Computed values

formula  space group  method  remark  computed E_gap [eV]  expt.
RbHoSe2  #166  GW (G0W0 from r2SCAN)  4f levels left out  3.55  -
Cu2NiIrO6  #146  HSE06  -  0.71  -
PdNpBr6  #12  HSE06  -  2.19  -
Mg5Pt4Ga  P4/mmm  r2SCAN  -  0.00  -
Ba2Np3Se8  #12  r2SCAN+rVV10  -  0.99  -
RaRe2O6  #65  HSE06  -  0.00  -
MoP2  #36  HSE06  -  0.00  band gap = 0 eV (orthorhombic Cmc21, metallic, no gap)
La2ZnVO6  #14  HSE06  -  2.89  -
Na3MnPu3S8  #166  HSE06  -  0.35  -
Mg2MnSe3  #44  GW (G0W0 from r2SCAN)  -  3.92  -
scheelite LuNbO4  -  HSE06  -  5.35  -
Co2Zn2Ga  P4/mbm  r2SCAN  -  0.00  -
SrRh2SnSb  #129  r2SCAN  -  0.00  -
Fr2TlVF6  #166  HSE06  -  3.68  -
Ni17O4(AsO6)2(AsO4)4  #10  HSE06  -  3.78  -
Mg3Ga4Al  #51  r2SCAN  -  0.00  -
Ba6PSe2I3  #12  HSE06  -  0.00  -
Ba2N2I  #15  HSE06  -  0.47  -
CsLiNpBr5  #2  r2SCAN+rVV10  -  1.70  -
K2CrCl5·H2O  Pnma  r2SCAN+U  -  3.12  -
C8H8Cl2N4  #2  HSE06  -  4.11  -
ZnMnO3  #62  r2SCAN+U  -  1.76  -
YTiO3  #9  HSE06  -  1.65  YTiO3 (phase not stated): band gap = 1.0 eV (Mott insulating phase, approximate)
RbLi2Sb  Pmmn  HSE06  -  1.41  -